Calculated properties

formula, symmetry, functional, remark, bulk modulus [GPa], observed
cubic tantalum carbide, -, revPBE, -, 322, bulk modulus = 344 GPa (room-temperature experiment of Brown et al. 1966)
HfSiC2, P3m1, DFT-PBEsol, -, 177, -
SbVSe4, Imma, SevenNet-l3i5 (machine-learned potential), -, 31, -
CaPbMo2O8, I-4, CHGNet 0.3.0 (machine-learned potential), -, 67, -
CoPd2Ni, Pmm2, MACE-MPA-0 (machine-learned potential), -, 182, -
Zr2PtNiSn2, R3m, DFT-PBE, -, 128, -
InGaSbBi, R3m, DFT-PBEsol, -, 42, -
ZnNiIn4O8, F-43m, PET-OMat-S (machine-learned potential), -, 135, -
Co2Ni2HfZrSi4, C222, MACE-MPA-0 (machine-learned potential), -, 174, -
Zn2Cd4Se3Te3, Cm, PET-MAD-S 1.6 (machine-learned potential), -, 45, -
ordered Bi2Te1.5Se1.5, R-3m, DFT (LDA), -, 48, -
CoCu, P2/m, MEAM (force field), -, 178, -
Zn4TiSiO8, F-43m, CHGNet 0.3.0 (machine-learned potential), -, 178, -
Cu4Al3, R-3m, MACE-MPA-0 (machine-learned potential), -, 104, -
Si2SnC, P31m, DFT-PBEsol, -, 111, -
FeCoPd, I4mm, DFT-PBEsol, -, 185, -
ordered Hg0.5Zn0.5Se, P63mc, PET-MAD-S 1.6 (machine-learned potential), -, 52, -
NiCuSe2S2, P2/m, MACE-MPA-0 (machine-learned potential), -, 74, -
ordered Ta1.5Nb1.5CN2, C2, PET-OMat-S (machine-learned potential), -, 283, -
CsCl-type YCu, -, DFT-r2SCAN, -, 75, "bulk modulus = 70.5 GPa (single crystal, from single-crystal elastic constants)"
FeCoSi4, R-3m, MACE-MPA-0 (machine-learned potential), -, 163, -
B4P3N, P-43m, DFT-PBE, -, 186, -
Ca3SiN, Pm-3m, DFT-PBEsol, -, 62, -
ZrSnGeSi3N8, R3m, DFT-PBEsol, -, 221, -
Ga5AlP2NAs3, Pm, PET-MAD-S 1.6 (machine-learned potential), -, 79, -
ordered InP0.5Sb0.5, R3m, PET-OMat-S (machine-learned potential), -, 44, -
NaY2CuS4, Cmcm, DFT-PBEsol, -, 57, -
TiTa2Nb2N5, C2/m, DFT-PBEsol, -, 331, -
Mg2Ag5, Immm, EAM (force field), doubtful: it relaxed to a cell whose proportions differ from the given one's by over 8%, 66, -
Mg2CdZn3O6, P3m1, DFT-PBEsol, -, 168, -
ordered Hf0.5Zr1.5VRe3, P3m1, SevenNet-l3i5 (machine-learned potential), -, 234, -
Cd4S2SeTe, R3m, DFT-PBEsol, -, 52, -